Calculated properties

tetragonal Pd$_{14}$Y$_{5}$ (space group P4/m) by r2SCAN → formation energy from the elements -0.84 eV per atom
tetragonal O$_{47}$Pb$_{16}$SeTi$_{12}$Zr$_{4}$ (space group I4mm) by r2SCANh → computed band gap with SOC 2.71 eV, theoretical density 7.56 g cm⁻³, energy above the convex hull of competing phases 55 meV atom⁻¹
trigonal AlAs$_{2}$BF$_{8}$Hg$_{6}$Te$_{2}$ (space group P3m1) by r2SCAN+rVV10 → volume 21.5 Å³ per atom
NiAs-type MnSe (space group P63/mmc) by r2SCAN → computed E$_{g}$^dir 1.64 eV; vs observed: MnSe (F-43m): band gap = 3.4 eV (film)
triclinic La$_{4}$O$_{12}$Ti$_{3}$ (space group P-1) by r2SCAN → G 65 GPa, E 166 GPa
cubic Al$_{2}$Ca$_{3}$Y$_{3}$ (space group Im-3m) by r2SCAN → net magnetic moment μ 0.00 Bohr magnetons per atom
La23CmCu24Bi32 (space group I-4) by r2SCAN+rVV10 (remark: the magnetic order is undecided) → maximum magnetic moment on an individual atom 6.85 μB, net magnetization 0.04 T, energy gain of the FM state over the most stable alternative spin configuration 0.0 meV per magnetic atom
orthorhombic AlBa$_{2}$InO$_{5}$ (space group Imma) by HSE06 → volume 15.2 Å³ per atom; vs observed: AlBa2InO5 (P63/mmc): volume = 15.78 Å³/atom (diffraction)
tetragonal Be$_{2}$GeTe$_{4}$ (space group P-42c) by r2SCAN+rVV10 → volume 26.5 Å³ per atom
monoclinic ordered Mg$_{0.3}$Zn$_{0.7}$F$_{2}$ (space group P2/m) by r2SCAN → formation energy from the elements -2.96 eV per atom
rhombohedral Bi$_{2}$Na$_{7}$Nb$_{5}$O$_{21}$ (space group R3), Cu interstitial by r2SCAN → binding energy of a single interstitial Cu atom -0.13 eV, ΔV on adding one Cu atom 20.4 Å³, total magnetic moment of the cell with one extra Cu atom relative to the pristine cell 1 μB
monoclinic As$_{2}$BeO$_{6}$ (space group C2) by r2SCAN → volume 12.1 Å³ per atom
orthorhombic Ag$_{2}$Ba$_{3}$O$_{2}$ (space group Pnma) by HSE06 → computed band gap 0.00 eV
rhombohedral dysprosia (Dy$_{2}$O$_{3}$) (space group R-3c), (11-20) surface by r2SCAN → surface energy 1.56 J/m^2
orthorhombic Bi$_{2}$Sr$_{9}$Te$_{6}$ (space group Cmcm), neutral vacant Te site, Te-rich growth conditions by r2SCAN+rVV10 → E$_{f}$ 4.54 eV
HfNBr (space group Pmmn) by rev-vdW-DF2 → formation energy from the elements -1.75 eV per atom
triclinic K$_{9}$HC$_{13}$O(OH)$_{8}$ (space group P-1) by r2SCAN → formation energy from the elements -0.93 eV per atom
Zr32Au14C16PS (space group Amm2) by r2SCAN → theoretical density 9.14 g cm⁻³, energy above the convex hull of competing phases 79 meV atom⁻¹, cohesive energy per atom 6.42 eV per atom, DOS at the Fermi level 0.65 per eV per atom
orthorhombic As$_{4}$Ba$_{4}$O$_{3}$Zn$_{5}$(310) surface (space group Pmna) by r2SCAN → surface energy 0.68 J/m^2
orthorhombic F$_{7}$HfNi (space group P2$_{1}$2$_{1}$2$_{1}$) by r2SCAN+rVV10 → G 55 GPa, E 133 GPa
cubic CoHg$_{8}$Pt (space group Pm-3m) by r2SCAN → volume 23.9 Å³ per atom
tetragonal AgGaSe$_{4}$Zn$_{2}$ (space group I-42m) by r2SCAN → formation energy from the elements -0.69 eV per atom
monoclinic Ca$_{3}$CuGdO$_{16}$Pd$_{11}$ (space group Cm) by r2SCAN → formation energy from the elements -1.41 eV per atom
tetragonal AuNa$_{3}$O$_{2}$ (space group P4$_{2}$/mnm) by r2SCAN → bulk modulus B$_{0}$ 45 GPa
orthorhombic AgFeSe$_{2}$ (space group Pna2$_{1}$) by r2SCAN → energy gain of the FM state over the most stable alternative spin configuration -455.4 meV per magnetic atom
monoclinic Bi$_{6}$Cl$_{6}$MoO$_{9}$ (space group C2/m) by HSE06 → computed E$_{g}$^dir 3.26 eV, computed band gap with SOC 1.82 eV
triclinic Na$_{4}$O$_{5}$Te(010) surface (space group P-1) by r2SCAN+rVV10 → surface energy 0.83 J/m^2
hexagonal YZn$_{2}$ (space group P6/mmm) by r2SCAN → net magnetic moment μ 0.00 Bohr magnetons per atom
rhombohedral ClEr$_{3}$O$_{3}$Se (space group R-3m) by vdW-DF-cx (remark: 4f levels left out) → computed band gap 2.21 eV
SrCa3N2F2 (space group P-4m2), (100) surface by r2SCAN (remark: from the mean of two faces 0.5 eV apart; about 0.6 eV less on a face of like energy) → EA (semi-local DFT) 0.79 eV, ionization potential (semilocal DFT) 2.24 eV
trigonal Pb$_{2}$RaSe$_{2}$Te (space group P-3m1) by r2SCAN → volume 34.7 Å³ per atom
trigonal Hf$_{2}$N$_{2}$Te(0001) surface (space group P-3m1) by PBEsol → E$_{vac}$ − E$_{F}$ 4.91 eV